First-principles data

1. PbZnBiCl (space group P-6m2, no. 187), +2% biaxial strain in the (0001) plane: LDA near-Fermi-level density of states (DOS, window half-width ≈ 0.2 eV) 0.287 states/eV per atom
2. Mn₂PtCo (space group C2/m, no. 12), at 7.5 GPa: AM05 near-Fermi-level density of states (DOS, window half-width ≈ 0.2 eV) 1.433 states/eV per atom, mean Fermi velocity ⟨v_F⟩ 2.682 10⁵ m/s
3. LiHF2 (space group R-3m): PBEsol lowest Γ-point phonon frequency excluding acoustic modes (imaginary reported as negative) 158.9 1/cm, mean electronic dielectric constant ε_∞ 1.941
4. Pb₃ZrTi₂O₉ (space group P4mm, no. 99), +1% uniaxial strain along [001]: LDA length of lattice vector a 3.918 Å, cell length c 12.49 Å, crystallographic density D_x 8.252 g/cm^3, average nearest-neighbour interatomic distance 2.034 Å, minimum first-shell distance around O 1.768 Å, maximum first-shell O–neighbour separation r_max 2.210 Å
5. Fe₂Co (space group R32, no. 155), -2.25% biaxial strain in the (0001) plane, other dimensions held: PBEsol (remark: doubtful) elastic strain energy 25.95 meV per atom
6. Sr₃Al₂Sn₂ (space group Immm, no. 71), +3% biaxial strain in the (001) plane: PBEsol length of lattice vector a 4.595 Å, length of lattice vector b 5.034 Å, cell length c 19.54 Å, crystallographic density D_x 4.073 g/cm^3, average nearest-neighbour interatomic distance 2.996 Å, minimum first-shell distance around Sn 2.747 Å; vs measured: Sr3Al2Sn2 (Immm): a = 4.465, b = 4.944, c = 19.795 Å (diffraction, on the paper's own axes)
7. TaNbCN (space group Cm), at 4.5 GPa: PBE maximum first-shell Nb–neighbour separation r_max 2.259 Å, volumetric change -1.448 %
8. Zr₂PtCu (space group P4/mmm, no. 123): PET-OMat-S (machine-learned potential) enthalpy of formation -0.6 eV/atom
9. LaTiAl₄ (space group P6/mmm, no. 191), +4.5% uniaxial strain along [11-20], other dimensions held: PET-MAD-S 1.6 (machine-learned potential) lowest Γ-point phonon frequency excluding acoustic modes (imaginary reported as negative) 101.5 1/cm
10. GaInAsSb (space group C2/m), at 2 GPa: PBE near-Fermi-level density of states (DOS, window half-width ≈ 0.2 eV) 0.370 states/eV per atom
11. CaZnO2 (space group P3m1): PBEsol volume 14 Å³/atom
12. EuLaAu7 (space group R-3m): PBE+U net spin moment 0.8 μB/atom